Task: estimate the r2SCAN+U result for SrCr10O15 (#64).
Answer: calculated band gap E_g 0.30 eV

Q: What does r2SCAN give for BaCuScS3 (#63)?
A: The calculated band gap E_g is 1.06 eV.
When BaCuScS3 (Cmcm) is measured, the band gap is 2.06 eV (powder, diffuse reflection spectroscopy).

Q: What does HSE06 give for Bi2Ge3Se6 (#166)?
A: The calculated band gap E_g is 0.65 eV.

Q: What does HSE06 give for BaSr2MgSi2O8 (#164)?
A: The calculated band gap E_g is 6.66 eV.

Q: What does an optimally tuned hybrid with spin-orbit coupling give for Bi7Ta3O18 (P1)?
A: The calculated band gap E_g is 3.49 eV.

Task: estimate the HSE06 result for ordered AgIn0.5Ga0.5Te2 (#82).
Answer: calculated band gap E_g 1.08 eV
Experimentally, AgIn0.5Ga0.5Te2 (alloy, I-42d) has a band gap of 1.14 eV (film, optical absorption).

Q: What does HSE06 give for Mn3Se2S4 (#14)?
A: The calculated band gap E_g is 1.84 eV.

Task: estimate the PBE0 result for Ba5(BO3)3Br (#20).
Answer: calculated band gap E_g 6.15 eV

Q: What does HSE06 give for PbAl2O4 (#40)?
A: The calculated band gap E_g is 5.27 eV.

Task: estimate the HSE06 result for B4COCl6 (#160).
Answer: calculated band gap E_g 5.29 eV

Q: What does HSE06 give for layered LiCrO2?
A: The calculated band gap E_g is 4.99 eV.

Q: What does r2SCAN give for Sc4SbTe3 (#139)?
A: The calculated band gap E_g is 0.00 eV.

Task: estimate the HSE06 result for SrAg3F6 (#65).
Answer: calculated band gap E_g 1.43 eV

Q: What does HSE06 give for SrBi2Se4 (R-3m)?
A: The calculated band gap E_g is 1.10 eV.

Q: What does HSE06 give for Sb3O4F (P2/c)?
A: The calculated band gap E_g is 3.58 eV.

Q: What does r2SCAN give for SrPd3P2 (C2/m)?
A: The calculated band gap E_g is 0.00 eV.

Task: estimate the GW (G0W0 from HSE06) result for BaMo2O6(SeO3) (#4).
Answer: calculated band gap E_g 5.84 eV

Task: estimate the an optimally tuned hybrid with spin-orbit coupling result for Ag3PO4 (#164).
Answer: calculated band gap E_g 2.50 eV

Q: What does r2SCANh give for Na2Pb3S4 (#15)?
A: The calculated band gap E_g is 2.30 eV.

Task: estimate the r2SCAN result for CrIr3 (#221).
Answer: calculated band gap E_g 0.00 eV

Task: estimate the HSE06 with spin-orbit coupling result for Cu3AsTe4 (#121).
Answer: calculated band gap E_g 0.00 eV

Q: What does HSE06 give for Sr2OTe (#129)?
A: The calculated band gap E_g is 1.89 eV.

Q: What does HSE06 give for Hf3SnO8 (#3)?
A: The calculated band gap E_g is 5.52 eV.

Q: What does HSE06 give for zircon-type YAsO4 (I41/amd)?
A: The calculated band gap E_g is 6.11 eV.